We ran r²SCAN on a freestanding sheet of monoclinic BiSbS3 (Cm) (2 layers thick) and found that its calculated minimum direct band gap is 1.279 eV. When tungsten substituting for niobium in trigonal NbHfN2 (P-3m1) (sublattice concentration 1/8) is calculated with DFT-LDA, the lattice parameter a is 3.009 Å, the c is 10.86 Å, the mean dopant–neighbour distance over the 6 closest atoms is 2.160 Å and the volume change per atom is -0.380 %. We ran GGA-PBEsol on scandium substituting for zirconium in hexagonal ZrSiC2 (P63mc) (25% Sc-doped, at a (0001) biaxial strain of +1% (ordered structure's axes)) and found that its net spin magnetic moment per cell is 0.971 μB and its maximum spin magnetic moment on a single atom is 0.306 μB. When triclinic In2Pd4CaSr3 (P1) is calculated with SevenNet-0 (machine-learned potential), the ΔHf is -0.68 eV per atom. Experimentally, MgV2O6 (C2/m) has a volume of 11.28 Å³/atom (diffraction). We ran r²SCAN on orthorhombic magnesium metavanadate (Amm2) and found that its average volume per atom is 14.8 Å3/atom. We ran r²SCAN on Au substituting for Ag (site 1 of 2) in Ag (R-3m) (3.7% Au) and found that its DOS within ~0.4 eV of EF is 0.258 states/eV per atom. We ran GGA-PBE on sodium substituting for zirconium in tetragonal PdFeZrSi2 (I-4m2) (sublattice concentration 1/5) and found that its lattice parameter a is 3.889 Å, its c is 9.927 Å, its mean dopant–neighbour distance over the 16 closest atoms is 3.080 Å and its volume change per atom is 1.116 %. When a neutral iodine-site vacancy in orthorhombic Ba2OI2 (Ibam) (30-atom host supercell) is calculated with DFT-LDA, the average nearest-neighbor outward relaxation at the defect site is -0.020 Å and the largest displacement of a host atom is 0.096 Å. When a neutral molybdenum-site vacancy (site 1 of 2) in hexagonal ordered W0.25Mo0.75N (P-6m2) (32-atom cell, μi = μi(pure element)) is calculated with GGA-PBE (remark: doubtful: it includes the strain energy of another functional's geometry), the energy of formation is 0.59 eV. When boron substituting for carbon (site 2 of 2) in trigonal Pb3C2Ge (P3m1) (25% B-doped) is calculated with GGA-PBEsol, the DOS within ~0.4 eV of EF is 0.243 states/eV per atom. When tetragonal AgCo (P4/nmm) is calculated with GGA-PBE, the net magnetic moment μ is 0.82 μB per atom. When neutral antisite silicon on the germanium sublattice in monoclinic SnGe2Si3N8 (C2) (28-atom host supercell) is calculated with LAK, the calculated widest gap in the density of states around EF is 3.303 eV and the calculated energy gap between occupied and unoccupied states is 3.303 eV. When monoclinic Al5GaSb3As3 (Pm) is calculated with GGA-PBEsol, the average volume per atom is 25.9 Å3/atom. When a freestanding sheet of Ge2Bi2InGaSe8 is calculated with GGA-PBE (remark: doubtful: the cell and its end members may not have kept one structure), the ΔE_mix vs. isostructural 2D GeBiInSe4 and 2D GeBiGaSe4 is 3.830 meV atom⁻¹. We ran r²SCAN on boron substituting for phosphorus in hexagonal tungsten phosphide (P-6m2) (sublattice concentration 1/18) (remark: doubtful: it includes the strain energy of another functional's geometry) and found that its substitution energy E_sub is 0.48 eV. We ran r²SCAN on a neutral Cl-on-Br antisite in K2BrCl (P4/mmm) (32-atom cell) and found that its average nearest-neighbor outward relaxation at the defect site is -0.048 Å and its largest displacement of a host atom is 0.049 Å.